rubidium magnesium protactinium selenide (Rb2MgPa2Se6) [C2/m, no. 12]
functional: r2SCAN+rVV10
net magnetization: 0.00 μ_B/atom

MnPt9Sn2 intermetallic [P4/mmm, no. 123], 119Sn Mössbauer spectrum
functional: DFT (r2SCAN)
Sn isomer shift relative to CaSnO3 or SnO2: 1.42 mm/s
quadrupole splitting (QS) at the Sn site: -0.07 mm/s
principal component of the electric field gradient at the tin site: 0.84 ×10²¹ V/m²
tin electric field gradient (EFG) asymmetry parameter: 0.00

Sr2PtAg3Sn4 intermetallic [P-4m2, no. 115]
functional: DFT (r2SCAN)
ΔEf: -0.46 eV/atom

terbium copper germanide (Tb3Cu4Ge4) [Immm, no. 71]
functional: DFT (r2SCAN)
product of resistivity and electron mean free path along the least favourable axis: 47.4 ×10⁻¹⁶ Ω m²

C2H14Mn2N2O10P2 [P1, no. 1]
functional: r2SCAN+U+rVV10
Pugh's ratio B/G: 3.00
P-wave velocity VP: 5.68 km s⁻¹
transverse acoustic velocity: 2.73 km s⁻¹
average elastic wave velocity vm: 3.07 km s⁻¹
Debye temperature θD: 449 K
glass limit of κ_lat: 1.5 W m-1 K-1

C7H8N2O2 [Cc]
functional: r2SCAN+rVV10
volume per atom: 8.7 Å3/atom
expt.: volume = 9.56 Å³/atom (150 K, diffraction)

lead indium protactinium telluride (Pb2In3PaTe6) [C2/m, no. 12]
functional: r2SCAN shifted to the HSE06 gap with spin–orbit coupling
refractive index along the b axis at 589 nm: 4.68
real part of the refractive index at 589 nm with the electric field 40° off the a axis: 4.70
index of refraction at 589 nm for light polarized 21° from the c-axis: 4.88

SrAg3Ga2 intermetallic [C2/m, no. 12]
functional: DFT (r2SCAN)
R at λ = 450 nm: 60 %
R at λ = 550 nm: 74 %
R at λ = 633 nm: 77 %
R at λ = 650 nm: 77 %